Computed values

| compound | space group | system | experiment | theory | remark | result |
|---|---|---|---|---|---|---|
| wurtzite boron nitride | - | uniaxially strained by +3% along [0001] | unstrained BN (hexagonal, AA' stacking, P63/mmc): highest zone-centre phonon = 1367 cm⁻¹ (infrared spectroscopy) | PBE+D3(BJ) | without LO-TO splitting | top zone-centre optical mode 1099 cm^-1 |
| MoSi2-type Hf2Cu | I4/mmm | uniaxially strained by -1.2% along [001] | - | PET-MAD-S 1.6 (machine-learned potential) | without LO-TO splitting | top zone-centre optical mode 161 cm^-1 |
| RuIrNiCu | Pmm2 | uniaxially strained by -1.5% along [100] | - | GGA-PBE | - | a-axis length 2.646 Å; b lattice parameter 3.744 Å; c lattice constant 5.188 Å; calculated density 13.43 g/cm³; average nearest-neighbor distance 2.573 Å; minimum first-shell distance around Ni 2.574 Å |
| ordered In0.5Ga0.5Se | P-6m2 | - | - | optB88-vdW | - | bulk modulus B 29 GPa |
| sinoite (disilicon dinitride oxide) | - | uniaxially strained by +1% along [001] | unstrained Si2N2O (orthorhombic, Cmc21): static permittivity = 6.1 (ceramic, sintered with Li2O additive) | GGA-PBE | - | static dielectric constant κ 6 |
| ScPb2NbO6 | Amm2 | +2% biaxial strain in the (001) plane | - | GGA-PBEsol | doubtful | minimum first-shell distance around Pb 2.369 Å |
| InGa3Se3S | P3m1 | - | - | r2SCAN+D3(BJ) | - | calculated min. direct gap 1.120 eV |
| Ge | Ia-3 | at 3 GPa | - | SevenNet-0 (machine-learned potential) | - | lowest q = 0 optical phonon frequency ν_opt (minus sign if imaginary) 45.37 cm^-1 |
| cubic boron antimonide | - | - | - | PET-OMat-S (machine-learned potential) | - | mean atomic volume 18 A^3/atom |
| Hf3P2S3 | P-62m | uniaxially strained by +1.2% along [11-20] | - | GGA-PBE | - | electronic density of states near the Fermi level (within about 0.2 eV) 0.144 states/eV per atom |
| ordered AlAs0.5Sb0.5 | P-4m2 | - | - | LAK | - | lowest q = 0 optical phonon frequency ν_opt (minus sign if imaginary) 94.02 cm^-1 |
| indium(II) sulfide | P63/mmc | - | InS (Pnnm): highest zone-centre phonon = 317.6 cm⁻¹ (single crystal, 300 K, Raman scattering) | MACE-MPA-0+D3(BJ) (machine-learned potential) | without LO-TO splitting | top zone-centre optical mode 303 cm^-1 |
| VWSe4 | P-6m2 | lattice fixed to that of TaWSe4 | - | PBE+D3(BJ) | - | magnetic moment 0.1 μB per atom |
| SiCO4 | P63mc | - | - | GGA-PBEsol | doubtful | directionally averaged hole effective mass (harmonic mean) 1.312 m_e |
| ordered Si0.5Ge0.5 | Pmc21 | - | - | SCAN | - | formation energy 0.0 eV atom⁻¹ |
| HfZrO4 | P-4m2 | at 12 GPa | - | MS2 | - | lowest q = 0 optical phonon frequency ν_opt (minus sign if imaginary) 129.0 cm^-1 |
| Ni2NBr | P3m1 | - | - | revPBE | - | formation energy 0.4 eV atom⁻¹ |
| Sn2ZrPtS4Se4 | - | two-dimensional structure, +3% in-plane uniaxial strain perpendicular to the shortest lattice vector | - | GGA-PBEsol | - | ionization potential (IP) 5.8 eV |
| Mg5In | P-62m | +2.4% equibiaxial strain in (0001), other strain components zero | - | r²SCAN | doubtful | electronic density of states near the Fermi level (within about 0.2 eV) 0.411 states/eV per atom |
| Nb2S3Se | - | sheet | - | GGA-PBEsol | - | electronic density of states near the Fermi level (within about 0.2 eV) 0.844 states/eV per atom |
| Mg2H2GeO5 | Imm2 | - | - | GGA-PBEsol | doubtful | mean Ge-site bond distance (CN = 4) 1.757 Å |
| Ba2MnInF9 | P21 | - | - | PBE+U | - | magnetic moment 0.4 μB per atom |
| Zn2ScAl3O8 | R-3m | - | - | SevenNet-0 (machine-learned potential) | - | lowest q = 0 optical phonon frequency ν_opt (minus sign if imaginary) 165.4 cm^-1 |
| In2NSb | Pmn21 | - | - | r²SCAN | - | formation energy 0.1 eV atom⁻¹ |